Calculated properties

With r2SCAN meta-GGA, we obtain for orthorhombic TaRh3Co3Al (Amm2, No. 38) a lattice constant a of 4.200 Å, a b-axis lattice constant of 5.324 Å, a lattice constant c of 9.176 Å, a density of 11.22 g/cc, a mean nearest-neighbour distance of 2.557 Å and an avg. distance from Ta to its 12 NNs of 2.643 Å.
As measured, bulk SnI2 (C2/m) has a band gap of 2.4 eV. With MGGAC, we obtain for a 2D form of monoclinic tin(II) iodide (SnI2) (C2/m, No. 12) (2 ML) a calculated energy band gap of 2.62 eV.
Calculations on a (100) slab of tetragonal TaZn8 (I4/mmm, No. 139) (thickness t = 16.3 Å) with r2SCAN meta-GGA yield a γ_surf of 0.89 J/m2.
With HSE06 hybrid DFT, we obtain for Sr5Ta2Sb2O15 (P3m1) a density of 6.659 g/cc, a mean nearest-neighbour distance of 2.050 Å, a lattice constant a of 5.653 Å, a lattice constant c of 11.57 Å, an avg. distance from Ta to its 3 NNs of 1.897 Å and an avg. distance from Sb to its 3 NNs of 1.917 Å.
Calculations on a neutral Nb-on-Ge antisite (next to 8 Nb and 2 Ta) in TaNb4Ge3 (C2/c) (32-atom cell, from the pure elements) with DFT (PBEsol) yield a defect formation energy of 2.43 eV.
Calculations on iron replacing manganese (site 2 of 2) in gamma-manganese tetraphosphide (site fraction 1/8) with WC yield a net spin magnetization integrated over the cell of 1 μB and a maximum local spin moment of 0.642 μB.
Calculations on tantalum replacing yttrium (next to 12 Cu, 1 Ga and 3 Y) in monoclinic Y3Cu8Ga (Cm, No. 8) (site fraction 1/9) with r2SCAN meta-GGA yield a lattice constant a of 8.748 Å, a b-axis lattice constant of 5.055 Å, a lattice constant c of 8.960 Å, a ⟨d_NN⟩ (dopant site, 16-fold coordination) of 3.068 Å and a volume change per atom of -1.381 %.
Calculations on a (100) slab of tetragonal YFe4Si2 (P42/mnm, No. 136) (thickness t = 3.5 Å) with r2SCAN meta-GGA (remark: doubtful) yield a γ_surf of 2.17 J/m2.
Calculations on Cu substituting for Co (site 1 of 3) in IrCo5Al6 (C2/m) (1 in 15) with vdW-DF2 (remark: doubtful: it includes the strain energy of another functional's geometry) yield a substitution energy of 1.17 eV.
With DFT (PBEsol), we obtain for a (110) slab of triclinic iron tetranitride (FeN4) (P-1, No. 2) (thickness t = 5.3 Å) a mean density of states in a window of roughly ±0.2 eV centred on E_F of 0.415 states/eV per atom, a maximum local spin moment of 0.000 μB and a spin polarisation near the Fermi level of -53.94 %.
With SG4, we obtain for zinc replacing copper (5-fold site) in orthorhombic LaCu2SnSb (Cmme, No. 67) (site fraction 1/12) a mean density of states in a window of roughly ±0.4 eV centred on E_F of 0.266 states/eV per atom.
With r2SCAN meta-GGA, we obtain for a (100) slab of monoclinic Ti6CN2O3 (C2/m, No. 12) (thickness t = 19.1 Å) an E_vac − E_F of 2.17 eV.
Calculations on a (010) slab of monoclinic InAl2Sb3 (Cc, No. 9) (thickness t = 20.0 Å) with WC yield a calculated lowest direct band-gap energy E_dir of 0.804 eV.
Calculations on rhombohedral Ti4Ir3 (R-3, No. 148) with r2SCAN meta-GGA yield a mean density of states in a window of roughly ±0.4 eV centred on E_F of 0.966 states/eV per atom.
With r2SCAN meta-GGA, we obtain for a neutral strontium monovacancy in tetragonal Sr2MgZn4Si3 (P-4m2, No. 115) (vs. pure elements, 30 atoms/cell) a defect formation energy of 3.20 eV.
Calculations on a neutral sulfur antisite on the selenium site in orthorhombic LiTlSSe (I212121, No. 24) (vs. pure elements, 32 atoms/cell) with PBEsol+D3(BJ) (remark: doubtful: it includes the strain energy of another functional's geometry) yield a defect formation energy of -0.26 eV.
Calculations on rhombohedral ordered Hf0.5Ti1.5CN (R-3m, No. 166) with HISS yield a mean density of states in a window of roughly ±0.4 eV centred on E_F of 0.243 states/eV per atom.
Calculations on Cs2SrMgBr6 (Fm-3m) with WC (remark: doubtful: it includes the strain energy of another functional's geometry) yield a heat of formation of -1.96 eV atom⁻¹.
With r2SCAN meta-GGA, we obtain for monoclinic Ti3RhCo5Ir3 (P2/m, No. 10) (remark: doubtful: two programs disagree under PBEsol) a mean density of states in a window of roughly ±0.4 eV centred on E_F of 0.972 states/eV per atom.
With r2SCAN meta-GGA, we obtain for Cr substituting for Nb in Nb3Al2C (P4132) (1 in 24) (remark: doubtful) a substitution energy of 1.29 eV.
Calculations on a (110) slab of tetragonal Ta5W4Pt (P4/mmm, No. 123) (thickness t = 9.1 Å) with HSE12 yield a calculated energy band gap of 0.00 eV.
Calculations on barium replacing strontium in infinite-layer SrCuO2 (site fraction 1/8) with r²SCAN+SOC yield a substitution energy of 0.71 eV.
With r2SCAN meta-GGA, we obtain for tetragonal MgSc2Hf (P4/mmm, No. 123) a mean density of states in a window of roughly ±0.2 eV centred on E_F of 0.917 states/eV per atom and a Fermi velocity averaged over the Fermi surface of 2.472 10⁵ m/s.
Calculations on the (11-20) surface of Co3AgCu3 (R3m) (6.4 Å film) with EAM (force field) yield a γ_surf of 1.66 J/m2.
With r²SCAN+SOC, we obtain for a neutral titanium monovacancy (6-fold site) in rhombohedral Ti3Nb2Al2C3 (R-3m, No. 166) (vs. pure elements, 40 atoms/cell) (remark: doubtful: it includes the strain energy of another functional's geometry) a defect formation energy of 6.69 eV.
With DFT-LDA, we obtain for tetragonal MnPdAl2 (P4/mmm, No. 123) a mean density of states in a window of roughly ±0.2 eV centred on E_F of 0.510 states/eV per atom, a Fermi velocity averaged over the Fermi surface of 3.936 10⁵ m/s, a spin polarisation near the Fermi level of -49.32 % and a maximum local spin moment of 1.918 μB.
Calculations on a neutral oxygen monovacancy (4-fold site) in rhombohedral MgFeCo3O8 (R-3m, No. 166) (26-site supercell) with HSE12s yield a net spin magnetization integrated over the cell of 10 μB and a maximum local spin moment of 4.052 μB.
With Stillinger-Weber (force field), we obtain for monoclinic ordered Cd0.8Hg0.2Te (Cm, No. 8) a compression modulus of 43 GPa.
Calculations on a (001) slab of cubic Hf2C (Fd-3m, No. 227) (thickness t = 13.8 Å) with HSE06 hybrid DFT (remark: doubtful: it includes the strain energy of another functional's geometry) yield a γ_surf of 2.02 J/m2.
Calculations on the (110) surface of Ti2NbIn (Fm-3m) (6.9 Å film) with HSE06 hybrid DFT (remark: doubtful: it includes the strain energy of another functional's geometry) yield a γ_surf of 1.95 J/m2.
In the lab, HfPtGe (Pnma) shows a = 6.607, b = 3.954, c = 7.625 Å (powder XRD, on the paper's own axes). Calculations on HfPtGe (Pnma) with r2SCAN meta-GGA yield a lattice constant a of 6.623 Å, a b-axis lattice constant of 3.959 Å, a lattice constant c of 7.656 Å, a density of 14.76 g/cc, a mean nearest-neighbour distance of 2.585 Å and an avg. distance from Hf to its 15 NNs of 3.079 Å.
With r²SCAN+rVV10, we obtain for chlorine replacing sulfur (site 2 of 4) in triclinic MnSb2S4 (P-1, No. 2) (site fraction 1/16) (remark: not the ground state) a lattice constant a of 3.910 Å, a b-axis lattice constant of 6.525 Å, a lattice constant c of 13.79 Å, a ⟨d_NN⟩ (dopant site, 3-fold coordination) of 2.796 Å and a volume change per atom of 0.783 %.